DFT results

| crystal | space group | system | method | remark | result | expt. |
|---|---|---|---|---|---|---|
| NaTiSe<sub>2</sub> | R-3m | - | AM05 | - | magnetic moment 0.10 μB/atom | - |
| tantalum (Ta) | Im-3m | - | AM05 | - | volume 17.6 Å³/atom | volume 18.06 Å³/atom (diffraction) |
| RuNi | R-3m | - | MACE-MPA-0 (machine-learned potential) | - | lowest optical phonon at the zone centre (negative if imaginary) 107.0 cm⁻¹ | - |
| rock-salt tin selenide | - | - | PBEsol | - | lattice constant a 5.941 Å; density 6.263 g/cm³; mean distance to the nearest neighbour 2.970 Å; mean distance from Se to its 6 nearest neighbours 2.970 Å | a = 6.023 Å (NaCl type); SnSe (Pnma): density 6.13 g/cm³ |
| Mo<sub>2</sub>CAl | P-6m2 | - | PBEsol | without LO-TO splitting | highest zone-center phonon 664 cm-1 | - |
| magnesium oxide (MgO) | Fm-3m | shear strain of +3.38% between the [001] and [110] directions | GW (G0W0 from PBE) | - | theoretical band gap 7.01 eV | unstrained MgO (Fm-3m): band gap 7.77 eV (reflectance) |
| antifluorite Li2Se | Fm-3m | -1.6% uniaxial strain along [001] | PBEsol | - | Poisson's ratio (Hill average) 0.201; longitudinal speed of sound in a polycrystal 4.959 km/s; transverse speed of sound in a polycrystal 3.034 km/s; elastic Debye temperature 385.2 K | - |
| AlB2-type hafnium diboride | P6/mmm | at p = 10 GPa | PBEsol | - | density of states within about 0.2 eV of the Fermi level 0.098 states/eV per atom; shear modulus (Hill average) 278.6 GPa; Young's modulus (Hill average) 639.6 GPa; elastic constant C11 686.6 GPa; elastic constant C12 88.42 GPa; elastic constant C13 161.3 GPa | HfB2 (P6/mmm) at ambient pressure: shear modulus 223 GPa (ceramic), Young's modulus 581 GPa (polycrystal, 97.2% dense, micro-indentation at 3 N) |
| rock-salt lithium fluoride | - | - | PBEsol | - | mean lattice thermal conductivity at 300 K 14.34 W/(m K); mean lattice thermal conductivity at 300 K with a single isotope of each element 14.43 W/(m K) | thermal conductivity 0.1 W/(cm K), or 10 W/(m K) (273 K, lattice part, isotopically pure 7Li) |
| halite (sodium chloride) | - | under biaxial strain of +0.75% in the (001) plane | SevenNet-0+D3(BJ) (machine-learned potential) | without LO-TO splitting | highest zone-center phonon 176 cm-1 | NaCl (Fm-3m): highest zone-centre phonon 164 cm⁻¹ (film, far-infrared transmission) |
| B2 YZn | Pm-3m | - | PBEsol | - | lattice constant a 3.519 Å; density 5.879 g/cm³; mean distance to the nearest neighbour 3.048 Å; mean distance from Zn to its 8 nearest neighbours 3.048 Å | a = 3.577 Å |
| w-indium nitride | - | under biaxial strain of +4.5% in the (0001) plane | PBEsol | - | elastic Debye temperature 369.3 K | unstrained InN (P63mc): Debye temperature 660 K (298 K) |
| AlBAs<sub>2</sub> | P3m1 | - | PBEsol | - | elastic Debye temperature 467.4 K | - |
| distrontium cuprate (Sr<sub>2</sub>CuO<sub>3</sub>) | Immm | - | MACE-MPA-0 (machine-learned potential) | - | formation energy -2.22 eV/atom | - |
| NbIr3 | Pm-3m | - | vdW-DF2 | - | elastic constant C44 192.9 GPa; Poisson's ratio (Hill average) 0.240; longitudinal speed of sound in a polycrystal 5.226 km/s; transverse speed of sound in a polycrystal 3.056 km/s; elastic Debye temperature 399.1 K | - |
| barium hexafluorosilicate (BaSiF<sub>6</sub>) | R-3m | - | r2SCAN | - | density 4.463 g/cm³; mean distance to the nearest neighbour 1.834 Å; lattice constant a 7.183 Å; lattice constant c 6.979 Å; mean distance from the Si site to its 6 nearest neighbours 1.699 Å | density 4.29 g/cm³ (294 K), a = 7.185, c = 7.01 Å (298 K, X-ray powder diffraction) |
| sodium hexafluoroantimonate (NaSbF<sub>6</sub>) | Fm-3m | at p = 10 GPa | PBEsol | - | lowest optical phonon at the zone centre (negative if imaginary) -117.1 cm⁻¹ | - |
| α-lithium oxide | - | under biaxial strain of -2% in the (001) plane | LDA | - | electron effective mass 0.49 m_e | - |
| Ta2CuAl | P4/mmm | - | PBEsol | - | resistivity at 300 K 27.6 μΩ cm | - |
| B1 rubidium bromide | - | - | revPBE | - | theoretical band gap 4.46 eV | band gap 7.7 eV (single crystal) |
| ZrWC | P3m1 | - | PBEsol | - | bulk modulus 231 GPa | - |
| delafossite ScCuO<sub>2</sub> | R-3m | under biaxial strain of +3% in the (10-10) plane | PBEsol | doubtful | hole mass (harmonic mean over directions) 0.933 m_e | - |
| LiN3 | R-3m | - | r2SCAN | - | electron effective mass 1.60 m_e | - |
| B1 scandium nitride | - | - | PBE | - | volume 11.4 Å³/atom | volume 10.94 Å³/atom (diffraction) |